Within r2SCAN, ZrSi5N8 (R-3m) (remark: without LO-TO splitting) is found to have a highest Γ-point phonon frequency of 951 1/cm. AgAl (Pm) (+3% biaxial strain in the (001) plane) was studied in PBEsol, where its mean atomic volume equals 16.7 Å3/atom. When unstrained AgAl (R-3m) is measured, the volume is 17.18 Å³/atom (diffraction). L12 TiRh3 was studied in PBEsol, where its electronic density of states near the Fermi level (within about 0.2 eV) equals 0.870 states/eV per atom and its avg. Fermi velocity v_F equals 4.194 10⁵ m/s. Within PET-OMat-S (machine-learned potential), PtNiGe (platinum nickel germanide) (I-4m2) is found to have an incompressibility of 158 GPa. V2GeO4F2 (Pnma) ((100) plane strained biaxially by +1%) was studied in PBEsol, where its mean atomic volume equals 11.3 Å3/atom. As measured, unstrained V2GeO4F2 (Pnma) has a volume of 11.33 Å³/atom (diffraction). Within HSE06, rock-salt AgCl (Fm-3m) (on the lattice of AgBr) is found to have a calculated E_g of 2.46 eV. As measured, unstrained AgCl (Fm-3m) has a band gap of 3.2 eV (indirect). CoNiAl2 intermetallic (P4/mmm) ((001) plane strained biaxially by +3%) was studied in EAM (force field), where its mean atomic volume equals 11.9 Å3/atom. manganese selenate (Pnma) was studied in PBE+U, where its net magnetization equals 0.00 μB per atom. Zn3Au3GaSb (zinc gold gallium antimonide) (R3m) was studied in PBEsol, where its formation energy from the elements equals -0.01 eV per atom. Within LDA, Ge2Si4C (Cm) ((010) plane strained biaxially by -3%) (remark: doubtful) is found to have an energy relative to the unstrained structure of 24.33 meV/atom. rutile vanadium dioxide (P4_2/mnm) ((001) plane strained biaxially by +0.5%) was studied in PBEsol (remark: doubtful), where its mean atomic volume equals 9.6 Å3/atom. Experiment gives unstrained VO2 (P42/mnm) a volume of 9.77 Å³/atom (diffraction). Within r2SCAN, HfVN2 (hafnium vanadium nitride) (P4/mmm) (uniaxial strain ε = -2.4% along [100]) (remark: not the ground state) is found to have an electronic density of states near the Fermi level (within about 0.2 eV) of 0.339 states/eV per atom, an avg. Fermi velocity v_F of 4.796 10⁵ m/s, a spin polarization ratio near the Fermi energy of 42.35 % and a max. atomic spin moment m_s of 1.851 Bohr magnetons. Within PBE, Ir3Ge7-type molybdenum antimonide (at 4 GPa) is found to have a mean atomic volume of 21.8 Å3/atom. zinc-blende beryllium oxide ((111) plane strained biaxially by +1.6%) was studied in PET-OMat-S (machine-learned potential), where its mean atomic volume equals 7.3 Å3/atom. When unstrained BeO (P63mc) is measured, the volume is 6.90 Å³/atom (diffraction). Within PBEsol, NiAl2 intermetallic (Fm-3m) is found to have a mean atomic volume of 14.9 Å3/atom. Within PBE, ZrMoCu6 intermetallic (Pmm2) is found to have an a-axis lattice constant of 4.319 angstrom, a b-axis lattice constant of 5.759 angstrom, a lattice constant c of 4.425 angstrom, a theoretical density of 8.574 g/cm³ and an average nearest-neighbor distance ⟨d_NN⟩ of 2.576 angstrom.